With MACE-MPA-0 (machine-learned potential), we obtain for BiSn<sub>4</sub>In<sub>4</sub>Sb<sub>3</sub> in P3m1 a shear modulus (Hill average) of 12.58 GPa, a Young's modulus (Hill average) of 33.15 GPa, an elastic constant C11 of 48.93 GPa, an elastic constant C12 of 17.98 GPa, an elastic constant C13 of 25.91 GPa and an elastic constant C33 of 35.22 GPa.
With HSE06+D3, we obtain for an isolated sheet of WSTe in Pm (2L) a cleavage energy of 0.37 J/m².
With DFT-PBEsol, we obtain for the (010) surface of Y6Rh5Pd in Cmmm (7.2 Å film) a work function of 3.65 eV.
With DFT-r2SCAN, we obtain for the (100) surface of K2MgSnTe4 in I-42m (12.8 Å film) an electron affinity of 4.16 eV.
Calculations on a neutral Ir vacancy (site 1 of 2) in IrBa in P6<sub>3</sub>/mmc (32-atom simulation cell, Ir-rich chemical potentials) with MS0 (remark: doubtful: it includes the strain energy of another functional's geometry) yield a defect formation energy of 1.50 eV.
Calculations on R-Nb<sub>2</sub>O<sub>5</sub> with DFT-HSE06 yield a volume of 13.9 Å³ per atom. As measured, it has a volume of 14.64 Å³/atom (diffraction).
Calculations on a C dopant on a P site in CuPS in Pnma (substitution level 1/8) with DFT-PBEsol yield a density of states within about 0.4 eV of the Fermi level of 0.214 states/eV per atom.
Calculations on the (010) surface of Sr3Mg2Au3Sn in Amm2 (13.5 Å film) with DFT-PBEsol yield a surface energy of 0.84 J/m².